Computed values

We ran DFT-PBE on Ti4CaS8 [R-3m, no. 166] and found that its computed band gap is 0.00 eV. We ran DFT-r2SCAN on Al2SiO5 [C2/c] and found that its computed band gap is 6.89 eV. Experiment gives Al2SiO5 (Pnma) a band gap of 9.1 eV (single crystal, XPS valence edge plus core-level electron energy loss onset). When TaInAs2Cl2 [Pm, no. 6] (+1.6% biaxial strain in the (001) plane, other dimensions held) is calculated with DFT-HSE06, the computed band gap is 0.00 eV. When a two-dimensional structure of ordered Sb2Se2.5S0.5 (+1.6% uniaxial strain in its plane, at right angles to a shortest lattice vector) is calculated with PBE0@PBE, the computed band gap is 2.12 eV. When InAuTe2 [I4/mcm, no. 140] is calculated with DFT (LDA), the computed band gap is 0.00 eV. When ordered Si0.25Ge0.75 [P3m1, no. 156] (+1% biaxial strain in the (0001) plane) is calculated with DFT-PBE, the computed band gap is 0.00 eV. We ran r2SCAN+rVV10 on zirconium tetrachloride [P2/c, no. 13] and found that its computed band gap is 3.97 eV. When 2H-silicon carbide [P6_3mc, no. 186] (started as wurtzite) is calculated with DFT-r2SCAN, the computed band gap is 2.66 eV. Measurements on it find a band gap of 3.3 eV (2H).